rev-vdW-DF2 gives NiO (Fm-3m) (remark: in its own antiferromagnetic order) a magnetization M of 0.0 μB per atom.

LAK gives Ru₂VGe (Fm3̄m) (remark: in its own antiferromagnetic order) a magnetization M of 0.0 μB per atom.

r2SCAN+D3 predicts that AlB2-type CrB₂ (P6/mmm) (remark: in its own antiferromagnetic order) has a magnetization M of 0.0 μB per atom.

revPBE gives MnNi (P4/mmm) (remark: in its own antiferromagnetic order) a magnetization M of 0.0 μB per atom.

r2SCAN predicts that orthorhombic ErFeO₃ (remark: in its own antiferromagnetic order; 4f moments left out) has a magnetization M of 0.0 μB per atom.

BLYP predicts that full-Heusler Pd₂HfIn has a magnetization M of 0.0 μB per atom.

rVV10 gives hexagonal MnPtGa (P6₃/mmc) (remark: in its own antiferromagnetic order) a magnetization M of 0.0 μB per atom. When MnPtGa (P63/mmc) is measured, the saturation moment per atom is 1.05 μB (Ni2In type, powder, magnetometry).

revPBE+D3 predicts that EuF₃ (Pnma) has a magnetization M of 1.5 μB per atom.

rev-vdW-DF2 predicts that Mo₅Ge₃ (P6₃/mcm) has a magnetization M of 0.0 μB per atom.

r2SCANh gives tolbachite (CuCl2) (C2/m) (remark: in its own antiferromagnetic order) a magnetization M of 0.0 μB per atom.

vdW-DF2 gives C15 ZrFe₂ (Fd3̄m) a magnetization M of 1.0 μB per atom. Experimentally, it has a saturation moment per atom of 1.04 μB (cubic Laves, polycrystal, 4.2 K, saturation magnetization).

HSE06 gives C15 GdFe2 (Fd-3m) a magnetization M of 1.1 μB per atom. In experiments on it, the saturation moment per atom is 1.12 μB (C15).

revPBE predicts that rhombohedral Sm (remark: 4f moments left out) has a magnetization M of 0.0 μB per atom.

RPBE gives Sc3CrO6 (R-3) (remark: in its own antiferromagnetic order) a magnetization M of 0.0 μB per atom.

HSE06 gives kagome Fe₃Sn₂ a magnetization M of 1.7 μB per atom. In the lab, Fe3Sn2 (R-3m) shows a net moment of 1.18 μB/atom (roughly, at 5 K).

PBEsol predicts that trirutile NiTa₂O₆ (remark: in its own antiferromagnetic order) has a magnetization M of 0.0 μB per atom.

revPBE+D3 gives Ni₂SiO₄ spinel (remark: D3 may have made this false; in its own antiferromagnetic order) a magnetization M of 0.0 μB per atom.

PBEsol gives Cr5Ge3 (I4/mcm) a magnetization M of 0.0 μB per atom.

BLYP gives Li₃NiCoMnO₆ (C2) (remark: in its own antiferromagnetic order) a magnetization M of 0.0 μB per atom.

revTPSS predicts that NaYbS2 (R-3m) has a magnetization M of 0.2 μB per atom. Experiment gives it a saturation moment per atom of 0.4 μB (in a saturating field, in the basal plane, high-field magnetization).

revPBE predicts that rhombohedral TiF₃ has a magnetization M of 0.2 μB per atom.

revTPSS predicts that CsOs₂O₆ (Fd3̄m) has a magnetization M of 0.0 μB per atom.

HSE06 gives LuFe₂O₄ (R3̄m) (remark: in its own antiferromagnetic order) a magnetization M of 0.0 μB per atom. Experimentally, it has a net moment of 0.414 μB/atom (a saturated moment, from the magnetisation).

r2SCANh predicts that Ba2Cu3O4Cl2 (I4/mmm) has a magnetization M of 0.1 μB per atom.